First-principles data

InScTe3, nanosheet by HSEsol => calculated minimum direct energy gap 1.700 eV
CsLaAsCl [R3m] by PBE0@PBE => calculated minimum direct energy gap 3.041 eV
perovskite KMgF3 [Pm-3m] by HSE06@PBE => calculated minimum direct energy gap 9.832 eV
Sb2S3, nanosheet, in-plane strain: -0.5%, biaxial by DFT-HSE06 => calculated minimum direct energy gap 1.362 eV
M'-YTaO4 [P2/c], starting from a monoclinic Pc cell by DFT-PBE => calculated minimum direct energy gap 4.386 eV [measured: YTaO4 (C2/c): band gap 5.0 eV (transmittance)]
LaYAl2O6 [R32], under biaxial strain of -1.2% in the (0001) plane by DFT-r2SCAN => calculated minimum direct energy gap 5.217 eV
vacancy-ordered double perovskite Cs2SnCl6 by DFT-PBEsol => calculated minimum direct energy gap 2.607 eV [measured: band gap 3.9 eV (vacancy-ordered double perovskite)]
KBe2BO3F2 [R32], started as R32 by PBE0@PBE => calculated minimum direct energy gap 8.837 eV [measured: optical gap 8.43 eV (UV absorption edge)]
GaAl2B2N5 [R3m], -1.2% uniaxial strain along [0001] by DFT-PBE => calculated minimum direct energy gap 3.584 eV
ZrSn3S4Se4 [P3m1] by r2SCAN+rVV10 => calculated minimum direct energy gap 1.187 eV
ordered Ge0.5Si0.5O2 [C2221], uniaxial [001] strain of -1% by HSE06@PBE => calculated minimum direct energy gap 6.136 eV
Al2PAs [R3m], -1% uniaxial strain along [1-100] by DFT-PBEsol => calculated minimum direct energy gap 2.081 eV
HfSSe [P3m1], (0001) biaxial strain, ε_∥ = +1%, ε_⊥ = 0 by rev-vdW-DF2 => calculated minimum direct energy gap 1.621 eV
ordered In0.25Sc0.5Al0.25N [P-4m2], under biaxial strain of -0.75% in the (001) plane by r2SCAN0 => calculated minimum direct energy gap 3.924 eV
ordered Ge0.5Si0.5C [P-4m2] by HSE06@PBE => calculated minimum direct energy gap 2.659 eV
HfSi2N4 [I-42d] by DFT-PBE => calculated minimum direct energy gap 3.231 eV
GeBi2Sb2Te7 [P3m1] by HSE06@PBE (remark: doubtful: the step to a band edge, which was taken from another method's bands, may not hold here) => calculated minimum direct energy gap 0.449 eV
La2PbSnO6 [R-3] by HSE06@PBE => calculated minimum direct energy gap 4.236 eV
Li6MgCl8 [Fm-3m], under biaxial strain of -0.75% in the (110) plane by DFT (LDA) => calculated minimum direct energy gap 6.035 eV
ordered Sc0.75In0.25N [Pm-3m] by WC => calculated minimum direct energy gap 0.664 eV
GeO2 [C2/c] by DFT-r2SCAN => calculated minimum direct energy gap 3.608 eV [measured: GeO2 (rutile, P42/mnm): band gap 4.68 eV]
ordered InAl0.5Ga0.5O3 [Cm], (001) biaxial strain, ε_∥ = +1.6%, ε_⊥ = 0 by HSE06@PBE => calculated minimum direct energy gap 3.354 eV
Bi2Te3, nanosheet by HSE06@PBE => calculated minimum direct energy gap 1.819 eV
ordered Al0.5In1.5O3 [R3] by WC => calculated minimum direct energy gap 1.538 eV
PbAl2TiO6 [I-42m] by PBE0 => calculated minimum direct energy gap 2.847 eV
matlockite-type BaFBr [P4/nmm] by WC => calculated minimum direct energy gap 4.732 eV [measured: band gap 8.3 eV (excitation spectrum threshold)]
ordered Ga0.25Al0.75As0.25Sb0.75 [Cm] by DFT (LDA) => calculated minimum direct energy gap 0.470 eV
Ca3Al2N4 [C2/c], +2% uniaxial strain along [001] by DFT-PBE => calculated minimum direct energy gap 2.628 eV
ordered In0.5Ga0.25Al0.25As [R3m], uniaxial [0001] strain of -2.25% by PBEsol+D3 (remark: doubtful: the gap is so narrow that the bands may be crossed or inverted) => calculated minimum direct energy gap 0.116 eV
In2AlN3 [P3m1] by HSE06@PBE => calculated minimum direct energy gap 1.131 eV
CuPt-ordered InP0.5As0.5 by DFT-PBE (remark: doubtful: the gap is so narrow that the bands may be crossed or inverted) => calculated minimum direct energy gap 0.118 eV
Ba2BiNbO6 [Amm2] by HSE03 => calculated minimum direct energy gap 1.275 eV [measured: Ba2BiNbO6 (double perovskite, R-3): smallest direct gap 3.24 eV (film, UV-vis transmission and reflection)]